Formula  Space group  Method  Atomic volume [Å^3/atom]  experiment
Mg₄HfNb₃N₈  R3̄m  r2SCAN  11  -
CsRbC₂  Pnma  r2SCAN  29  -
AgIn₂Bi  R3m  r2SCAN+rVV10  26  -
LaCe3Ac4N8  R-3m  r2SCAN  19  -
PbEuTeO₆  P312  r2SCAN  15  -
TiRhAs  F4̄3m  r2SCAN  17  TiRhAs (Pnma): volume 14.88 Å³/atom (diffraction)
Ag4ICl3  I-42m  r2SCAN+rVV10  28  -
La₈Pt₅Au  I4̄  r2SCAN  28  -
La(OH)S  P2₁/m  r2SCAN  18  -
ScZrIr  Pnma  r2SCAN  20  -
Ag₃Au₃In  P6₃/m  r2SCAN  18  -
Rb2PbHgI6  P1  r2SCAN+rVV10  46  -
Tl₃Ce₂BiSe₆  C2/m  r2SCAN+rVV10  31  -
TbMgCo₄  F4̄3m  r2SCAN  14  -
Mg₂Pt₉Au  P4/mmm  r2SCAN  15  -
RbPu₃F₁₀  Fm3̄m  r2SCAN  16  -
ScZrCoSi2  C2/m  r2SCAN  16  -
TlRu(PO₄)₂  R3̄  r2SCAN  14  -
Y₅NiRh₄  P4/mmm  r2SCAN  20  -
Sr2Ni3Sn2  Pmma  r2SCAN  23  -
Li₄Sc₃NpTe₈  R3̄m  r2SCAN+rVV10  27  -
Ti₂SiN  P6₃/mmc  r2SCAN  12  -
LaSiP3  Pna21  r2SCAN  22  -
C₁₃H₁₂O₅  P2₁  r2SCAN+rVV10  9  -
SrSbTeO₆  P3̄1c  r2SCAN  15  -
C7H5N4Tl  C2/c  r2SCAN+rVV10  11  -
LaRuIn₄  Pmma  r2SCAN  24  -
Na₂LiNiF₆  I4/mmm  r2SCAN+U  11  -
RbTlTe₂Se₄  I4̄2m  r2SCAN+rVV10  31  -
BaZn2(AsO4)2  P21/c  r2SCAN  16  volume 15.90 Å³/atom (diffraction)
CaFeSiO₅  C2/c  r2SCAN+U  11  -
CsKBeH₄  Cmcm  r2SCAN  19  -